Calculated properties

* rhombohedral Co1 Mn1 O6 Ti2 (space group R3, rhombohedral): rigid-ion Morse (force field) (remark: not the ground state) G_VRH 71.56 GPa, Young's modulus E in the Hill approximation 185.3 GPa, elastic constant C11 305.4 GPa, elastic constant C12 119.6 GPa, elastic constant C13 72.29 GPa, elastic constant C33 236.5 GPa
* tetragonal Ba2 Nb1 O6 Zr1 (space group P4/mmm, tetragonal), -1% [100] uniaxial strain: DFT (PBE) mean atomic volume 14 A^3/atom
* trigonal Ga2 S1 Se1 (space group P-3m1, trigonal): PBE+D3 mean atomic volume 24 A^3/atom
* Hf1 Se2, 2D form: PET-OMat-S (machine-learned potential) lowest zone-center optical phonon frequency (negative if imaginary) 75.53 1/cm
* tetragonal Hf1 O9 Sr3 Zr2 (space group P4/mmm, tetragonal): LAK calculated minimum direct energy gap 4.467 eV
* rhombohedral Ag1 Hf2 O6 Sb1 (space group R3, rhombohedral): DFT (PBE) CBM effective mass 1.20 m0
* 1T-SnSe2 (space group P-3m1, trigonal), +0.75% [11-20] uniaxial strain: PET-OMat-S+D3(BJ) (machine-learned potential) (remark: without LO-TO splitting) highest-frequency Γ mode without LO–TO splitting 241 1/cm
* tetragonal I2 Te1 (space group P42/mnm, tetragonal): DFT-LDA mean atomic volume 42 A^3/atom
* trigonal Al1 Cu4 Ga3 O8 (space group P-3m1, trigonal): MACE-MPA-0 (machine-learned potential) elastic constant C44 31.97 GPa
* HgCl2 (space group R-3m): DFT-LDA mean atomic volume 24 A^3/atom; vs experimental value: HgCl2 (Pnma): volume 27.37 Å³/atom (diffraction)
* A15 Mo3Ir: r2SCAN meta-GGA density of states within about 0.2 eV of the Fermi energy 1.100 states/eV per atom
* trigonal Hg2 Te3 Zn1 (space group P3m1, trigonal): PBE+D3(BJ) formation energy -0.2 eV/atom
* orthorhombic Mo3 S4 Se4 Ti1 (space group Pmm2, orthorhombic), under biaxial strain of +1% in the (010) plane: DFT-LDA mean atomic volume 19 A^3/atom
* cubic Mo1 O3 (space group Pm-3m, cubic): PET-OMAD-S (machine-learned potential) isotropic aggregate V_P 9.185 km s⁻¹, v_t (polycrystal) 5.123 km s⁻¹, θ_D^el 711.1 K; vs experimental value: Mo1 O3 (Pnma): Debye temperature 340 K (calorimetric, specific heat)
* 1T-TiS2 (space group P-3m1): rev-vdW-DF2 (remark: without LO-TO splitting) highest-frequency Γ mode without LO–TO splitting 372 1/cm
* tetragonal Cl3 I3 Na2 Pb2 (space group P-4m2, tetragonal), pressure: 2 GPa: DFT-LDA mean atomic volume 36 A^3/atom
* trigonal Cl1 Mn2 N1 (space group P3m1, trigonal): PET-OMat-S (machine-learned potential) formation energy -0.4 eV/atom
* rocksalt VN: r2SCAN+rVV10 density of states within about 0.2 eV of the Fermi energy 0.828 states/eV per atom, mean Fermi velocity ⟨v_F⟩ 4.465 10⁵ m/s
* monoclinic S1 Se3 Zn4 (space group Cm, monoclinic), Cm atomic arrangement with 46% mixed pairs: MACE-MPA-0+D3(BJ) (machine-learned potential) formation energy -0.7 eV/atom
* orthorhombic Ba3 O9 Sn1 Ti2 (space group Cmmm, orthorhombic): rigid-ion Morse (force field) G_VRH 89.31 GPa, Young's modulus E in the Hill approximation 225.8 GPa
* WMoTe4, sheet: DFT (PBEsol) work function 4.5 eV
* orthorhombic Co2 Mo1 Ti1 (space group Cmmm, orthorhombic): DFT-LDA density of states within about 0.2 eV of the Fermi energy 1.024 states/eV per atom, mean Fermi velocity ⟨v_F⟩ 3.451 10⁵ m/s
* Ge2SiN4 (space group P21/m), +3% uniaxial strain along [001], other dimensions held: DFT (PBE) calculated energy gap 2.3 eV
* cubic Mn1 N2 O6 (space group Pa-3, cubic): DFT (PBEsol) max. atomic spin moment m_s 4.170 μB